{"compound": "MnHfAs2O8", "space_group": "I-4m2, #119", "system": "V_O× (2-fold site), 36-atom cell", "method": "DSH", "remark": "not the ground state", "calculated widest gap near the Fermi level [eV]": 5.440, "calculated gap between filled and empty levels [eV]": 5.440, "net spin moment of the cell [μB]": 15, "largest spin moment on one atom [μB]": 4.552}
{"compound": "NaCoNi2O6", "space_group": "C2/m, #12", "system": "V_O× (site 2 of 2), 30-atom cell", "method": "r²SCAN50", "calculated widest gap near the Fermi level [eV]": 3.273, "calculated gap between filled and empty levels [eV]": 3.273}
{"compound": "MgPb2SnTe4", "space_group": "P2/m, #10", "method": "DFT (r2SCAN)", "calculated widest gap near the Fermi level [eV]": 0.305, "calculated gap between filled and empty levels [eV]": 0.305}
{"compound": "Sn2Ge5Si9", "space_group": "P1, #1", "system": "Sb_Sn (next to 2 Ge and 2 Si), 1 in 4", "method": "hybrid DFT (HSE06)", "calculated widest gap near the Fermi level [eV]": 0.845, "calculated gap between filled and empty levels [eV]": 0.000}
{"compound": "InGa3Sb4", "space_group": "Pm, #6", "system": "V_Sb× (site 1 of 4), 32-atom cell", "method": "r²SCAN+D4", "remark": "doubtful: the moment doesn't fit the electron count, so bands are partly filled on this k-mesh", "calculated widest gap near the Fermi level [eV]": 0.320, "calculated gap between filled and empty levels [eV]": 0.000, "observed": "undoped Ga0.75In0.25Sb (alloy, F-43m): band gap 0.5 eV (polycrystal, 300 K, electrical and optical)"}
{"compound": "Pb3S2Se", "space_group": "C2/c, #15", "system": "I_Se, 1 in 6", "method": "optB88-vdW", "calculated widest gap near the Fermi level [eV]": 0.610, "calculated gap between filled and empty levels [eV]": 0.000}
{"compound": "cubic Y2O3", "method": "evGW@r²SCAN", "calculated widest gap near the Fermi level [eV]": 6.043, "calculated gap between filled and empty levels [eV]": 6.043, "observed": "band gap 5.6 eV (approximate)"}
{"compound": "CdZnSe2", "space_group": "C2, #5", "method": "AM05", "calculated widest gap near the Fermi level [eV]": 0.936, "calculated gap between filled and empty levels [eV]": 0.936, "observed": "CdZnSe2 (alloy, F-43m): band gap 2.1 eV (experimental value quoted from Adachi's 2009 compilation)"}
{"compound": "SrPO3F", "space_group": "P21/c", "system": "neutral O vacancy (site 2 of 3), 24-atom cell", "method": "hybrid DFT (HSE06)", "calculated widest gap near the Fermi level [eV]": 6.143, "calculated gap between filled and empty levels [eV]": 6.143}
{"compound": "In2Ga2SSe3", "space_group": "Pm, #6", "system": "V_Ga× (next to 1 Ga, 2 S and 1 Se), 32-atom cell", "method": "HSE06+D3(BJ)", "remark": "doubtful: the moment doesn't fit the electron count, so bands are partly filled on this k-mesh", "calculated widest gap near the Fermi level [eV]": 0.951, "calculated gap between filled and empty levels [eV]": 0.000, "net spin moment of the cell [μB]": 0.750, "largest spin moment on one atom [μB]": 0.151}
{"compound": "B-Nb2O5", "space_group": "C2/c", "system": "Sc substituting for Nb, 1 in 8", "method": "hybrid DFT (HSE06)", "calculated widest gap near the Fermi level [eV]": 2.152, "calculated gap between filled and empty levels [eV]": 2.152, "net spin moment of the cell [μB]": 2, "largest spin moment on one atom [μB]": 0.810, "observed": "undoped Nb2O5 (phase not stated): band gap 3.4 eV (approximate)"}
{"compound": "tetragonal scheelite BiVO4", "space_group": "I41/a", "system": "P substituting for Bi, 1 in 4", "method": "hybrid DFT (HSE06)", "calculated widest gap near the Fermi level [eV]": 2.970, "calculated gap between filled and empty levels [eV]": 2.970}